Computed values

BeLi2SiTe4 (space group I-42m) by HSE06 -> calculated Eg 1.54 eV
α-PbO2-type germanium dioxide by evGW@r²SCAN -> calculated Eg 5.19 eV [experimental value: GeO2 (rutile, P42/mnm): band gap 4.68 eV (10 K, optical absorption)]
C4H5ClN2O4 (space group P2_1/c), 4.5 GPa by LDA -> calculated Eg 3.00 eV
La2OSeF2 (space group R-3m), 12 GPa by HSE06 -> calculated Eg 4.03 eV
LaMnAl6 (space group P4/mmm), spins ferromagnetic by PBEsol -> calculated Eg 0.00 eV
PdAl (space group Cmcm) by r²SCAN -> calculated Eg 0.00 eV
Na4Y2ScInS8 (space group C2/m), +3% biaxial strain in the (100) plane, other dimensions held by GLLB-SC -> calculated Eg 2.64 eV
CdAl4P4Te (space group R3m) by SCAN -> calculated Eg 0.44 eV
manganese sulfide (MnS) (space group P4_2/mnm), 10 GPa by PBEsol+DMFT -> calculated Eg 0.00 eV
MgZnC (space group P4_222) by r²SCAN0 -> calculated Eg 2.15 eV
HgGaCl4 (space group P-1), at 1 GPa by PBEsol+D3(BJ) -> calculated Eg 2.67 eV
V5CuFe4 (space group P4/mmm) by AM05 -> calculated Eg 0.00 eV
Ag5PS4Cl2 (space group Amm2) by HSE06 -> calculated Eg 2.71 eV [experimental value: optical gap 2.71 eV (at room temperature, by diffuse reflectance)]
CuV2O6 (space group P-1) by HSE06 -> calculated Eg 3.51 eV
LaZnAl2Ga (space group I4mm), at the lattice parameters of LaZnAl2Si by HSE06 -> calculated Eg 0.00 eV
gamma-Ba4Ta2O9 (space group P6_3/m), -2.4% strain applied along the [1-100] axis by HSE06 -> calculated Eg 5.53 eV
Cd3SiO (space group Imma), on the lattice of Ca3SiO by r²SCAN -> calculated Eg 0.00 eV
Sc4PtNi2Ga (space group R-3m) by HSE12s -> calculated Eg 0.00 eV
MgZn2F6 (space group P-31m) by mTASK -> calculated Eg 7.44 eV
Ta2AlC MAX phase, 5 GPa by PBEsol -> calculated Eg 0.00 eV [experimental value: Ta2AlC (211 MAX phase, P63/mmc) at ambient pressure: band gap 0 eV (a metal, no gap)]
In2NP (space group P3m1), P3m1-ordered, unlike-pair fraction 50% by HSE06 -> calculated Eg 0.00 eV
SnPbMg2Se2Te2 (space group P3m1) by HSE06 -> calculated Eg 1.48 eV
Ga4AlBAs6 (space group P3m1), (11-20) plane strained biaxially by +1% by HSE06 -> calculated Eg 0.64 eV
TiPdNiAl (space group P-6m2), +2% biaxial strain in the (10-10) plane by PBEsol -> calculated Eg 0.00 eV